First-principles data

| crystal | symmetry | system | theory | remark | result | experimental value |
|---|---|---|---|---|---|---|
| Sr2PtNiO6 | R-3 | - | PET-OMat-S (machine-learned potential) | - | volume per atom 12.7 Å³ per atom | - |
| Co3 V1 | P63/mmc | (0001) biaxial strain, ε = -3% | PET-OMat-S (machine-learned potential) | - | volume per atom 10.4 Å³ per atom | unstrained Co3 V1 (P6/mmm): volume = 11.21 Å³/atom (diffraction) |
| Co6 Mn5 Si1 | Immm | - | SOGGA11 | - | DOS near E_F (about ±0.4 eV) 0.782 states/eV per atom; spin polarization around the Fermi energy 57.73 %; maximum site-projected spin moment 2.694 Bohr magnetons | - |
| Ag1 Au1 S4 | P2/c | (001) biaxial strain, ε = +2% | hybrid DFT (HSE06) | - | computed direct band gap 1.679 eV; ΔE vs. the undeformed cell 2.818 meV atom⁻¹; mean in-plane stress σ_∥ (positive = tensile) 1.109 GPa | - |
| Co3 Ir1 Ni1 | Imm2 | (010) biaxial strain, ε = -2% | PET-OMat-S (machine-learned potential) | - | ΔE vs. the undeformed cell 7.766 meV atom⁻¹; mean in-plane stress σ_∥ (positive = tensile) -5.585 GPa | - |
| Au1 Pt3 Si6 | R-3m | - | DFT (PBEsol) | - | DOS near E_F (about ±0.2 eV) 0.183 states/eV per atom | - |
| In2Se | Pnnm | - | hybrid DFT (HSE06) | - | computed E_g 0.00 eV | - |
| Co4 Fe2 Pd1 | R3m | - | MACE-MPA-0 (machine-learned potential) | without LO-TO splitting | top zone-centre optical mode 232 cm^-1 | - |
| C6H10O3 | P32 | 6 GPa | DD-r2SCANH | - | computed E_g 8.22 eV | - |
| Hg3PbTe4 | P-43m | - | DFT (r2SCAN) | - | Voigt–Reuss–Hill shear modulus 3.23 GPa; Young's modulus E in the Hill approximation 9.41 GPa; elastic stiffness coefficient c11 41.73 GPa; elastic stiffness coefficient c12 31.84 GPa; elastic stiffness coefficient c44 2.41 GPa; Hill-averaged Poisson ratio 0.455 | - |
| Fe4CoBi4 | I4/m | - | DFT (PBEsol) | - | DOS near E_F (about ±0.2 eV) 0.912 states/eV per atom; spin polarization around the Fermi energy -44.10 %; maximum site-projected spin moment 2.379 Bohr magnetons | - |
| Li1 Rh1 Sn1 Ti1 | F-43m | - | DFT-LDA | - | computed E_g 1.02 eV | - |
| I1 Na1 O3 | R3m | - | DFT (r2SCAN) | - | volume per atom 17.6 Å³ per atom | I1 Na1 O3 (Pna21): volume = 14.94 Å³/atom (diffraction) |
| ordered Sn0.5Ge0.5O2 | Cmmm | - | DFT (r2SCAN) | - | longest Ge bond length in the first coordination shell 1.941 Å | - |
| Nb1 Pt3 | I4/mmm | - | AM05 | - | DOS near E_F (about ±0.2 eV) 0.530 states/eV per atom; Fermi-surface average of v_F 4.555 10⁵ m/s | - |
| ordered CsRbTe0.5Se0.5 | C2/c | atomic ordering with Imm2 symmetry | DFT (r2SCAN) | - | lattice parameter a 12.05 Å; b-axis length 16.94 Å; c-axis lattice parameter 8.528 Å; mass density 3.476 g/cc; mean NN distance 3.614 Å | - |
| Al1 Cu9 Ni1 Ru1 | P3m1 | - | BLYP | doubtful: it includes the strain energy of another functional's geometry | ΔH_f 0.09 eV per atom | - |
| Al1 As4 Ga5 Sb2 | P3m1 | (0001) biaxial strain, ε = +1.2% | PET-OMat-S (machine-learned potential) | - | ΔE vs. the undeformed cell 2.912 meV atom⁻¹; mean in-plane stress σ_∥ (positive = tensile) 1.464 GPa | - |
| Ag1 F4 Ni1 | C2/m | same cell size and shape as PdAgF4 | SCAN+rVV10 | - | spin polarization around the Fermi energy 84.77 %; maximum site-projected spin moment 1.663 Bohr magnetons | - |
| Bi1 Cs1 In1 K1 | R3m | 2 GPa | hybrid DFT (HSE06) | - | relative volume variation -13.42 % | - |
| Cl2 Sr2 Te1 | R-3m | same cell size and shape as Sr2TeBr2 | HSE06+D3 | - | bulk modulus B_0 6 GPa | - |
| ilmenite-type CuVO3 | R-3 | ε = +4.5% along [0001], all other strain components zero | DFT (r2SCAN) | - | axial stress under uniaxial loading (tensile positive) 8.396 GPa | - |
| C5H5NO | P41212 | - | rVV10 | - | volume per atom 9.0 Å³ per atom | volume = 9.12 Å³/atom (295 K, diffraction) |
| ZrTe | P-6m2 | - | rMS-RPBEl | - | ΔH_f -0.98 eV per atom | - |